[r2SCAN+U] NiV2O6 (space group C2/m) (remark: the magnetic order is undecided): largest local moment = 1.69 μB, saturation magnetic polarisation J_s = 0.21 T, E(lowest non-FM order) − E(FM) = 0.0 meV per magnetic atom
[DFT (r2SCAN)] KGdO₂ (space group No. 166): density = 5.70 g/cm3, energy relative to competing phases = -153 meV/atom, atomisation energy per atom = 5.56 eV per atom [experimental value: density = 5.73 g/cm³ (α-NaFeO2 type, X-ray density)]
[the study of a defect (r2SCAN+rVV10, against HSE06's band edges)] AgW₂S₄I (space group No. 13), interstitial hydrogen atom (Hᵢ): defect formation energy (DFE) with E_F at the center of the band gap, under defect-favoring growth conditions = 1.64 eV
[DFT (r2SCAN)] ScHfW3C5 (space group P3m1): shear modulus = 194 GPa, Young's modulus = 481 GPa
[DFT (r2SCAN)] Ti16Os16Ir16Ga15Ge (space group I-42m): density = 14.67 g/cm3, energy relative to competing phases = 10 meV/atom, atomisation energy per atom = 6.42 eV per atom, DOS at the Fermi level = 0.23 per eV per atom
[LDA against the same mixture relaxed again] Ba₄CuNiTi₂O₁₂ (space group No. 8), compare: mixture: energy above the competing phase assemblage in the local-density approximation = 29 meV/atom
[r2SCAN+rVV10] Rh₃Bi₄ (space group No. 12), (20-1)-oriented surface: E_surf = 1.0 J/m^2
[r2SCAN+rVV10] SnTe (tin telluride) (space group No. 62): atomic volume = 32 Å3/atom [experimental value: SnTe (Fm-3m): volume = 31.11 Å³/atom (diffraction)]
[hybrid DFT (HSE06)] TlGeCl3 (space group P212121): valence-band N_v*K* at the HSE06 level = 1.3, smallest principal hole effective mass (HSE06) = 0.76 mₑ, m_h* in the heaviest direction (HSE06) = 3.94 mₑ, smallest HSE06-calculated vertical energy distance from the hole band to the next band near the VB edge = 0.14 eV, assured p-type complexity factor at the HSE06 level = 1.3, assured hole density-of-states effective mass (HSE06) = 1.62 mₑ
[r2SCAN+rVV10] Sr₂Sb (space group No. 139): bulk modulus B = 31 GPa
[DFT (r2SCAN)] Sc₃Ru₂GaGe₂ (space group No. 63): density = 6.40 g/cm3, energy relative to competing phases = 107 meV/atom, atomisation energy per atom = 5.12 eV per atom, DOS at the Fermi level = 0.51 per eV per atom
[HSE06+D3] WSeS (tungsten sulfoselenide) (space group No. 164): atomic volume = 18 Å3/atom
[DFT (r2SCAN)] MgPtAu₃ScO₆ (space group No. 182): density = 10.05 g/cm3, atomisation energy per atom = 4.75 eV per atom
[DFT (r2SCAN)] LaHg₂Ga₃ (space group No. 63): density = 9.50 g/cm3, energy relative to competing phases = 67 meV/atom, atomisation energy per atom = 2.62 eV per atom, DOS at the Fermi level = 0.35 per eV per atom
[DFT (r2SCAN)] Ti₃W₃C₂N₄ (space group No. 194): shear modulus = 225 GPa, Young's modulus = 555 GPa
[DFT (r2SCAN)] MgPd₄ (space group No. 87), (231)-oriented surface: E_surf = 1.6 J/m^2